First-principles data

NbWSSe3 [#156], at 8 GPa by r2SCAN+rVV10 → cell volume per atom 19 Å³/atom
InGa6P5As2 [#160], -2.25% [11-20] uniaxial strain by PET-OMat-S (machine-learned potential) → cell volume per atom 22 Å³/atom
TaPd2 [Immm] by r2SCAN+SOC → cell volume per atom 16 Å³/atom [expt.: volume 15.36 Å³/atom (diffraction)]
Sn2WMoSe8 [P3m1] by rVV10 → cell volume per atom 24 Å³/atom
Ag4IClBr2 [#82] by DFT-HSE06 → cell volume per atom 31 Å³/atom
Nb2W5 [#166] by DFT-r2SCAN → cell volume per atom 16 Å³/atom
Ta2GeSi3 [#8] by MACE-MPA-0 (machine-learned potential) → cell volume per atom 15 Å³/atom
L12 MnNi3 [Pm-3m], +2% uniaxial strain along [110] by HSE12s (remark: doubtful: the cell isn't fully relaxed) → cell volume per atom 13 Å³/atom [expt.: unstrained MnNi3 (Pm-3m): volume 11.60 Å³/atom (diffraction)]